According to PBE+U, CaCr7O12 in Im-3 has a largest on-site spin moment of 3.060 Bohr magnetons. At the r²SCAN level, NaMnSiO4 in Pnma shows a largest on-site spin moment of 3.770 Bohr magnetons. At the GGA-PBE level, Y6CoBr10 in P-1 (-3% uniaxial strain along [100], other dimensions held) shows a largest on-site spin moment of 0.148 Bohr magnetons. At the r²SCAN level, BaCrMnO4 in Pmn21 shows a largest on-site spin moment of 3.720 Bohr magnetons. According to SCAN, FeNbO4 in Cmmm (remark: not the ground state) has a largest on-site spin moment of 4.139 Bohr magnetons. According to GGA-PBE, MnCdTe2 in R3m (spins alternating (0001) planes) has a largest on-site spin moment of 4.887 Bohr magnetons. At the DFT-LDA level, La3FeAl2O9 in P4/mmm (at 4 GPa) (remark: doubtful: the k-mesh, or the interpolation on it, may be too coarse) shows a largest on-site spin moment of 2.297 Bohr magnetons. According to DFT-LDA, KCrSe2 in R3m has a largest on-site spin moment of 2.782 Bohr magnetons. At the r²SCAN level, Ba4Sc2Co2O9 in Fmmm shows a largest on-site spin moment of 2.420 Bohr magnetons. According to GGA-PBE, VCrO3 in R32 (remark: not the ground state) has a largest on-site spin moment of 2.495 Bohr magnetons. Experiment gives unstrained FeF2 (P42/mnm) an ordered moment of 4 μB (for Fe, 23 K). According to r2SCAN+rVV10, rutile FeF2 (+1.12% [110]/[001] shear strain) has a largest on-site spin moment of 3.408 Bohr magnetons. At the GGA-PBE level, CoCu in C2/m (under uniaxial strain of -0.8% in the [100] direction) shows a largest on-site spin moment of 1.593 Bohr magnetons, a strain-induced change in total energy of 0.102 meV per atom and an axial stress under uniaxial loading (tensile positive) of -0.815 GPa. According to PBE+U, Gd2NiAl3 in P63/mmc has a largest on-site spin moment of 7.040 Bohr magnetons. According to HSE06@PBE, antifluorite K2ReBr6 (+2% equibiaxial strain in (111), other strain components zero) (remark: not the ground state) has a largest on-site spin moment of 2.214 Bohr magnetons. As measured, KFeSe2 (C2/c) has an ordered moment of 3 μB (powder, for Fe, neutron diffraction). According to GGA-PBE, KFeSe2 in C2/c has a largest on-site spin moment of 2.691 Bohr magnetons. According to HSE, Lu2CoTiO6 in Fm-3m (remark: doubtful: the run may have ended in a false, metastable or unconverged electronic or spin state) has a largest on-site spin moment of 0.828 Bohr magnetons.